DFT results

| compound | space group | case | method | remark | result | measured |
|---|---|---|---|---|---|---|
| indium aluminum gallium nitride (InAlGaN3) | Cm, No. 8 | - | PET-OMat-S+D3(BJ) (machine-learned potential) | - | incompressibility 162 GPa | - |
| scheelite-type CaZnF4 | - | (001) surface, 5.6 Å thick layer | DFT-LDA | - | ionization potential 8.59 eV | - |
| intermetallic Ru2CoAl3 | Cmmm, No. 65 | - | SevenNet-0 (machine-learned potential) | - | average volume per atom 13.1 Å3/atom | - |
| Ti5SnN6 | C2/m | Pb substituting for Ti (site 1 of 3), 1 in 10 | r²SCAN+SOC | doubtful: it includes the strain energy of another functional's geometry | substitution energy 6.98 eV | - |
| lead tin oxide (PbSn3O4) | - | atomically thin sheet | hybrid DFT (HSE06) | doubtful | electron affinity 1.63 eV | - |
| HfGe3Se6S2 | - | sheet | DFT (PBE) | - | average distance from each atom to its closest neighbor 2.561 angstrom; geometric thickness (center to center of the outermost atoms) 3.188 angstrom; a-axis length 7.238 angstrom; mean interatomic distance between germanium and its 6 nearest neighbouring atoms 2.570 angstrom; mean interatomic distance between hafnium and its 6 nearest neighbouring atoms 2.652 angstrom | - |
| Pb4SO3 | - | atomically thin sheet | RPBE | - | electron affinity 2.10 eV | - |
| intermetallic TiAl | Pmmm, No. 47 | - | DFT (PBEsol) | - | mean density of states in a window of roughly ±0.2 eV centred on E_F 0.958 states/eV per atom | - |
| B1 NaBr | - | (110) surface, 12.5 Å thick layer | PET-MAD-S 1.6+D3(BJ) (machine-learned potential) | - | surface energy σ 0.43 J m⁻² | NaBr (Fm-3m): surface energy 0.178 J/m² ((001) face, extrapolated to 0 K, cleavage or contact angle) |
| rutile SnO2 | P42/mnm | neutral F interstitial, 24-atom cell | DFT (r2SCAN) | - | cell spin magnetic moment 1 μB; maximum atom-resolved spin moment 0.359 μB | - |
| TiPtSi2 | Pmc21 | (010) surface, 9.4 Å film | DFT (r2SCAN) | - | surface energy σ 1.37 J m⁻² | - |
| HfZr3O8 | I-42m | neutral H interstitial, 24-atom cell | DFT (r2SCAN) | - | calculated maximum bandgap in the neighbourhood of the Fermi energy 4.342 eV; calculated HOMO-LUMO energy gap ΔE_HL 0.000 eV | - |
| lanthanum manganese silicide (LaMnSi) | P4/nmm, No. 129 | - | DFT (PBEsol) | - | a-axis length 3.987 angstrom; c lattice constant 7.450 angstrom | a = 4.181 Å |
| ordered Sc0.5In0.5N | C2/m, No. 12 | - | PET-MAD-S 1.6 (machine-learned potential) | - | average volume per atom 11.9 Å3/atom | - |
| HfO2 | Pca21 | (010) surface, 15.1 Å film | DFT (PBEsol) | - | ionization potential 7.09 eV | - |
| AlNbCSi | R3m, No. 160 | point defect Si_{Al}⁰, relative to the pure elements, supercell of 28 atoms | PET-OMAD-S (machine-learned potential) | - | formation enthalpy 0.41 eV | - |